Calculated properties

Formula; Symmetry; System; Theory; Volume [Å³/atom]; observed
LiAg2SbS4; #82; under uniaxial strain of +1% in the [110] direction; SOGGA11; 25.8; -
AuZn5; P-62m; -; BEEF-vdW; 15.8; -
hexagonal HfB2; -; +1.5% biaxial strain parallel to (10-10); PBEsol; 10.0; unstrained HfB2 (P6/mmm): volume = 9.90 Å³/atom (diffraction)
AlVO4; #227; -; PBEsol; 10.9; -
RuRh3; Pmmm; -; r2SCAN; 13.7; -
Fe5Sn; #65; -; HSE06; 14.0; -
Co2RhNi3Mg6; #71; -; PBEsol; 13.6; -
2H-TaS2; P63/mmc; -1.5% biaxial strain in the (0001) plane; rev-vdW-DF2; 18.5; unstrained TaS2 (P63/mmc): volume = 19.18 Å³/atom (diffraction)